Simulation summary

Within SevenNet-0 (machine-learned potential), WNbSi<sub>2</sub> (space group Pmc2<sub>1</sub>, orthorhombic) is found to have an average volume per atom of 15.0 Å³/atom.

Within PBE, Sm5Co2Al4 (space group Pbam) is found to have an average volume per atom of 22.5 Å³/atom.

Within PET-OMAD-S (machine-learned potential), Mn<sub>3</sub>Ir (space group P6<sub>3</sub>/mmc, hexagonal) (-2.25% uniaxial strain parallel to [1-100]) is found to have an average volume per atom of 11.1 Å³/atom.

Within r2SCAN+D3(BJ)-ATM, Cs<sub>4</sub>BiTaCl<sub>12</sub> (space group R-3m, rhombohedral) (biaxial ε<sub>∥</sub> = -0.5%, (0001) plane) is found to have an average volume per atom of 31.9 Å³/atom.

Within r2SCAN, LaFeSi (space group P4/nmm, tetragonal) (at 5 GPa) is found to have an average volume per atom of 18.6 Å³/atom.

Within rev-vdW-DF2, La<sub>2</sub>PtAlSn<sub>2</sub> (space group Imm2, orthorhombic) (biaxial ε<sub>∥</sub> = +2.4%, (001) plane) is found to have an average volume per atom of 27.9 Å³/atom.

Within PBE, ordered SnSe<sub>0.5</sub>Te<sub>0.5</sub> (space group R-3m, rhombohedral) is found to have an average volume per atom of 30.6 Å³/atom.

TiSiO4 (space group Cmmm) (+2% biaxial strain in the (001) plane) was studied in PBE, where its average volume per atom equals 9.6 Å³/atom.

Within GFN1-xTB (tight binding), ordered Si<sub>0.5</sub>Ge<sub>0.375</sub>Sn<sub>0.125</sub> (space group Cm, monoclinic) is found to have an average volume per atom of 23.8 Å³/atom.

Within PET-OMAD-S (machine-learned potential), AgHgAsS3 (space group Cc) is found to have an average volume per atom of 21.5 Å³/atom. Experiment gives AgHgAsS3 (Cc) a volume of 21.86 Å³/atom (diffraction).

ordered Ga<sub>0.4</sub>Al<sub>0.6</sub>As (space group R3m, rhombohedral) was studied in PET-MAD-S 1.6 (machine-learned potential), where its average volume per atom equals 22.9 Å³/atom.

tetragonal K2SnBr6 (space group P4/mnc) (+1.2% biaxial strain in the (001) plane) was studied in MACE-MPA-0 (machine-learned potential), where its average volume per atom equals 36.9 Å³/atom.

Within MACE-MPA-0 (machine-learned potential), M'-type yttrium tantalate (relaxed from P2/c) is found to have an average volume per atom of 12.7 Å³/atom. In experiments on it, the volume is 12.25 Å³/atom (diffraction).

ScGe<sub>2</sub>SbTe<sub>5</sub> (space group P3m1, trigonal) (biaxial ε<sub>∥</sub> = +3%, (0001) plane) was studied in rev-vdW-DF2, where its average volume per atom equals 30.2 Å³/atom.

TaNi3 (space group Pmmn) (-3.6% uniaxial strain along [001]) was studied in PET-OMat-S (machine-learned potential), where its average volume per atom equals 12.1 Å³/atom. As measured, unstrained TaNi3 (Pmmn) has a volume of 12.22 Å³/atom (diffraction).

Within Tersoff (force field), 2H-SiC (space group P63mc) (-0.8% biaxial strain in the (10-10) plane) is found to have an average volume per atom of 9.7 Å³/atom. As measured, unstrained SiC (P63mc) has a volume of 10.34 Å³/atom (diffraction).

Within RPBE, HfTiSi<sub>2</sub>O<sub>8</sub> (space group Immm, orthorhombic) is found to have an average volume per atom of 10.1 Å³/atom.

In4PAsSb2 (space group I-4) was studied in PET-OMat-S (machine-learned potential), where its average volume per atom equals 32.0 Å³/atom.

Sr2TiMoO6 (space group I4/m) was studied in MACE-MPA-0 (machine-learned potential), where its average volume per atom equals 12.8 Å³/atom.

Within PBEsol, spinel cadmium thioaluminate (space group Fd-3m, cubic) is found to have an average volume per atom of 19.2 Å³/atom. When CdAl2S4 (I-4) is measured, the volume is 22.82 Å³/atom (diffraction).

YSc2InN4 (space group I-4m2) (+2.25% biaxial strain in the (001) plane) was studied in PBEsol, where its average volume per atom equals 12.8 Å³/atom.

Within SevenNet-0 (machine-learned potential), In<sub>2</sub>GaAs<sub>3</sub> (space group Imm2, orthorhombic) is found to have an average volume per atom of 27.6 Å³/atom.

Within RPBE, Pd3NiGe4 (space group Pm) (at 5 GPa) is found to have an average volume per atom of 15.7 Å³/atom.

MoWS<sub>2</sub>Te<sub>2</sub> (space group P-6m2, hexagonal) (biaxial ε<sub>∥</sub> = +1.5%, (0001) plane) was studied in PBE+D3(BJ), where its average volume per atom equals 21.0 Å³/atom.

Within PET-MAD-S 1.6+D3(BJ) (machine-learned potential), ordered Hf<sub>0.5</sub>Zr<sub>0.5</sub>F<sub>4</sub> (space group C222, orthorhombic) is found to have an average volume per atom of 12.0 Å³/atom.

Within CHGNet 0.3.0 (machine-learned potential), Ti3C2Si (space group P63/mmc) (-1.5% biaxial strain in the (0001) plane) is found to have an average volume per atom of 11.9 Å³/atom. Measurements on unstrained Ti3C2Si (P63/mmc) find a volume of 11.89 Å³/atom (diffraction).

AgInSn (space group Cm, monoclinic) (biaxial ε<sub>∥</sub> = -1%, (010) plane) was studied in PET-MAD-S 1.6 (machine-learned potential) (remark: doubtful), where its average volume per atom equals 22.6 Å³/atom.

ordered Ge<sub>0.25</sub>Si<sub>0.75</sub>O<sub>2</sub> (space group Cmmm, orthorhombic) (biaxial ε<sub>∥</sub> = -0.8%, (001) plane) was studied in PBEsol, where its average volume per atom equals 8.1 Å³/atom.

Within GFN1-xTB (tight binding), Ga<sub>6</sub>N<sub>5</sub>As (space group R32, rhombohedral) is found to have an average volume per atom of 16.3 Å³/atom.

Al<sub>3</sub>PAs<sub>2</sub> (space group Cmc2<sub>1</sub>, orthorhombic) (+1.5% uniaxial strain parallel to [010]) was studied in rSCAN, where its average volume per atom equals 22.2 Å³/atom.

Within PET-MAD-S 1.6 (machine-learned potential), ordered Ge<sub>0.75</sub>Sn<sub>0.25</sub> (space group P-4m2, tetragonal) is found to have an average volume per atom of 26.0 Å³/atom.

Within PBE, Ni<sub>6</sub>MoSi<sub>6</sub> (space group P6/mmm, hexagonal) (biaxial ε<sub>∥</sub> = -1.2%, (0001) plane) is found to have an average volume per atom of 11.7 Å³/atom.